Calculated properties

PET-MAD-S 1.6 (machine-learned potential) run on monoclinic ordered Mg0.5Zn0.5O [Cm, monoclinic], +1% equibiaxial strain in (100) finished: energy relative to the unstrained cell = 1.377 meV/atom, mean in-plane stress, positive in tension = 1.857 GPa
MACE-MPA-0 (machine-learned potential) run on tetragonal TaTiIr2 [P4/mmm, tetragonal] (remark: without LO-TO splitting) finished: top optical phonon = 255 cm⁻¹
PBE run on NbP [I41md], -4.5% biaxial strain in the (100) plane, other dimensions held (remark: without LO-TO splitting) finished: top optical phonon = 426 cm⁻¹ [experiment: unstrained NbP (non-centrosymmetric body-centred tetragonal (NbAs type), I41md): highest zone-centre phonon 389.2 cm⁻¹ (single crystal, 300 K, polarized micro-Raman)]
MACE-MPA-0 (machine-learned potential) run on rhombohedral NbCu [R-3m, rhombohedral] finished: volume = 15.7 Å³ per atom